Calculated properties

Sc4RhZnGa2 [R-3m] / r2SCAN / shear modulus: 44.6 GPa / Young's modulus: 116 GPa / Poisson ratio: 0.30 / density: 5.61 g/cm³ / hydrostatic bulk modulus: 97.9 GPa / universal anisotropy index: 1.4
GdNbO4 [P2/c] / r2SCAN / shear modulus: 67.7 GPa / Young's modulus: 178 GPa / Poisson ratio: 0.31 / density: 6.90 g/cm³ / hydrostatic bulk modulus: 157 GPa / universal anisotropy index: 0.24; vs measured: GdNbO4 (C2/c): bulk modulus 164 GPa (powder, high-pressure X-ray diffraction)
C6H16Br6N4O4Re [P-1] / r²SCAN+rVV10 / shear modulus: 7.5 GPa / Young's modulus: 19.7 GPa / Poisson ratio: 0.31 / density: 3.11 g/cm³ / hydrostatic bulk modulus: 16.5 GPa / universal anisotropy index: 3.3
CdZn4Se5 [R3m] / r2SCAN / shear modulus: 25.5 GPa / Young's modulus: 67.3 GPa / Poisson ratio: 0.32 / density: 5.35 g/cm³ / hydrostatic bulk modulus: 61.3 GPa / universal anisotropy index: 0.87
YAsS [Pnma] / r2SCAN / shear modulus: 59.8 GPa / Young's modulus: 146 GPa / Poisson ratio: 0.22 / density: 5.21 g/cm³ / hydrostatic bulk modulus: 87.7 GPa / universal anisotropy index: 0.42
Sc4AuAlC2 [P-6m2] / r2SCAN / shear modulus: 50.9 GPa / Young's modulus: 131 GPa / Poisson ratio: 0.28 / density: 5.17 g/cm³ / hydrostatic bulk modulus: 99.6 GPa / universal anisotropy index: 0.08
Y3Co7Cu2 [R-3m] / r2SCAN / shear modulus: 26.9 GPa / Young's modulus: 75.2 GPa / Poisson ratio: 0.40 / density: 7.53 g/cm³ / hydrostatic bulk modulus: 120 GPa / universal anisotropy index: 4.2
Y4SnGe2 [I-42d] / r2SCAN / shear modulus: 41.7 GPa / Young's modulus: 104 GPa / Poisson ratio: 0.24 / density: 5.63 g/cm³ / hydrostatic bulk modulus: 67.7 GPa / universal anisotropy index: 0.36
beta-NbO(PO4) [Pnma] / r2SCAN / shear modulus: 60.1 GPa / Young's modulus: 159 GPa / Poisson ratio: 0.32 / density: 3.31 g/cm³ / hydrostatic bulk modulus: 150 GPa / universal anisotropy index: 0.26
CrCoP2 [Pmn2_1] / r2SCAN / shear modulus: 105 GPa / Young's modulus: 257 GPa / Poisson ratio: 0.22 / density: 5.81 g/cm³ / hydrostatic bulk modulus: 151 GPa / universal anisotropy index: 0.20
CuMnGaSe3 [Cm] / r2SCAN / shear modulus: 23.1 GPa / Young's modulus: 61.8 GPa / Poisson ratio: 0.33 / density: 5.15 g/cm³ / hydrostatic bulk modulus: 62.4 GPa / universal anisotropy index: 0.85
half-Heusler MgNiSb [F-43m] / r2SCAN / shear modulus: 49.2 GPa / Young's modulus: 126 GPa / Poisson ratio: 0.28 / density: 6.19 g/cm³ / hydrostatic bulk modulus: 93.2 GPa / universal anisotropy index: 0.00